First-principles data

Formula	Symmetry	Case	Theory	Remark	Result	experimental value
monoclinic Hf₂VPtSi₄	Pm	+1% [100] uniaxial strain	DFT-r2SCAN	-	volume 16 Å³/atom	-
monoclinic ZrHfCN	Cm	-	DFT-PBEsol	-	density of electronic states g(E) within roughly 0.2 eV on either side of the Fermi level 0.242 states/eV per atom	-
SnSiGe2	P3m1	+1.5% uniaxial strain along [11-20]	LDA+SOC	-	calculated E_gap 0.0 eV	-
trigonal Cd₂Zn₆S₇Se	P3m1	-	PBEsol+D3	doubtful: it includes the strain energy of another functional's geometry	ΔHf -0.8 eV/atom	-
Cd2TiSiO6	Fm-3m	-	MACE-MPA-0+D3(BJ) (machine-learned potential)	-	ΔHf -2.2 eV/atom	-
cubic Laves phase ZrZn₂	-	-	DFT-PBEsol	-	volume 16 Å³/atom	volume = 16.86 Å³/atom (diffraction)
tetragonal YTaCu₂Si₄	P4mm	+2.4% biaxial (110) strain at constant perpendicular cell length	DFT-PBE	-	density of electronic states g(E) within roughly 0.2 eV on either side of the Fermi level 0.285 states/eV per atom; total energy per atom referenced to zero strain 15.64 meV per atom; average in-plane stress (σxx + σyy)/2 (tensile > 0) 6.138 GPa	-
B1 PbSe	-	-	GW (G0W0 from PBE)	-	calculated E_gap 0.4 eV	band gap = 0.27 eV (approximate)
Au2AgBi	P-6m2	-	PET-OMat-S (machine-learned potential)	-	ΔHf 0.1 eV/atom	-
monoclinic TiWAl₂Co₂	Pm	-	DFT-PBE	-	density of electronic states g(E) within roughly 0.4 eV on either side of the Fermi level 1.068 states/eV per atom; total-energy difference E − E(ordered Imm2) 19.46 meV per atom	-
rhombohedral GaSc₃O₆	R3	+2% biaxial strain parallel to (0001)	DFT-PBEsol	-	calculated E_gap 4.1 eV	-
Ga5As3Sb2	Cm	-	DFT-PBE	-	calculated minimum vertical band gap 0.155 eV	GaAs0.6Sb0.4 (alloy, F-43m): band gap = 0.95 eV (298 K, E0 transition; flash-evaporated films and bulk samples, optical measurement)
orthorhombic NiVAs₂	Pmn2₁	under uniaxial strain of +1.6% in the [100] direction, other dimensions fixed	DFT-PBEsol	-	magnetic moment 0.2 Bohr magnetons per atom	-
tetragonal LaIrGe₃	I4mm	P = 6 GPa	DFT-r2SCAN	-	density of electronic states g(E) within roughly 0.2 eV on either side of the Fermi level 0.285 states/eV per atom	-
orthorhombic Tl₂ClI	Amm2	-4.5% [100] uniaxial strain	DFT (LDA)	doubtful	directionally averaged hole effective mass (harmonic mean) 0.297 mₑ	-
trigonal CaCd₂P₂	P3̄m1	-	DFT-PBE	-	shear modulus (VRH average) 34.72 GPa; aggregate Young's modulus Y (VRH) 86.59 GPa; elastic constant C11 115.0 GPa; elastic constant C12 38.57 GPa; elastic constant C13 30.51 GPa	-
hexagonal LaPt₅	P6/mmm	[11̄00]–[112̄0] shear strain: +1.8%	DFT-PBE	-	calculated E_gap 0.0 eV	unstrained LaPt5 (CaCu5 type, P6/mmm): band gap = 0 eV (a metal, no gap)
TaNbTe8	P422	-	MACE-MPA-0 (machine-learned potential)	-	lowest ω_opt(Γ) (< 0 if imaginary) 65.00 cm-1	-
orthorhombic HfGe₃O₈	Immm	-	DFT-r2SCAN	-	D_calc 7.129 g/cm³; mean nearest-neighbour distance 1.904 angstrom; lattice parameter a 5.949 angstrom; b-axis lattice constant 6.331 angstrom; lattice parameter c 6.485 angstrom; Ge-site bond length averaged over the 6 nearest neighbours 1.915 angstrom	-
rhombohedral AlBiFe₂O₆	R3	-	MACE-MPA-0 (machine-learned potential)	-	volume 11 Å³/atom	-
monoclinic In₂GaAl₃N₆	Cm	-1.5% biaxial strain parallel to (001)	DFT-PBE	-	total energy per atom referenced to zero strain 5.466 meV per atom; average in-plane stress (σxx + σyy)/2 (tensile > 0) -4.665 GPa	-
monoclinic Si₆Ge₅C	Cm	[001]–[010] shear strain: +3.6%	SevenNet-0 (machine-learned potential)	-	total energy per atom referenced to zero strain 2.318 meV per atom; shear stress 1.059 GPa	-
tetragonal Na₄In₂SbAs	P4/mmm	-	DFT-PBEsol	-	volume 24 Å³/atom	-
Tm2MnGe3	C2/m	-	DFT-PBE	-	volume 20 Å³/atom	-
tetragonal Ba₂ZrPbO₆	I4/m	+1.6% biaxial (001) strain at constant perpendicular cell length	DFT-PBEsol	doubtful	directionally averaged hole effective mass (harmonic mean) 2.436 mₑ	-
Li2BiNbO6	R-3	-	HSE06@PBE	-	calculated minimum vertical band gap 2.828 eV	-
cubic AgCu₂Sn	Fm3̄m	+1.5% biaxial strain parallel to (111)	DFT-PBE	-	lattice parameter a 6.425 angstrom; D_calc 8.860 g/cm³; mean nearest-neighbour distance 2.732 angstrom; shortest bond length from Sn to its first coordination sphere 2.729 angstrom; first-shell Sn bond distance (max.) 2.800 angstrom; (111) out-of-plane strain -1.067 %	-
orthorhombic MnNi₂Cu	Cmmm	-	DFT-PBEsol	not the ground state; doubtful	spin polarisation near the Fermi level -7.61 %	-
Li2CuAs	Fm-3m	on the lattice of Li2NaAs	SevenNet-0 (machine-learned potential)	without LO-TO splitting	highest-frequency Γ mode without LO–TO splitting 265 cm-1	-
NaScPBr	R3m	-	DFT-PBE	-	elastic constant C33 52.18 GPa; elastic constant C44 13.53 GPa; Hill-averaged Poisson ratio 0.270; longitudinal wave velocity of the polycrystalline aggregate 4.429 km s⁻¹; isotropic aggregate VS 2.487 km s⁻¹; Debye temperature from elastic constants 286.3 K	-
rock-salt ZrN	-	-	PW91	-	elastic constant C44 119.5 GPa; Hill-averaged Poisson ratio 0.250; longitudinal wave velocity of the polycrystalline aggregate 7.929 km s⁻¹; isotropic aggregate VS 4.577 km s⁻¹; Debye temperature from elastic constants 658.0 K	C44 = 138 GPa (rock salt), Poisson's ratio = 0.25, Debye temperature = 515 K (calorimetric)
tetragonal YCd₄SbO₄	P4/mmm	P = 7.5 GPa	DFT-PBE	-	volume 17 Å³/atom	-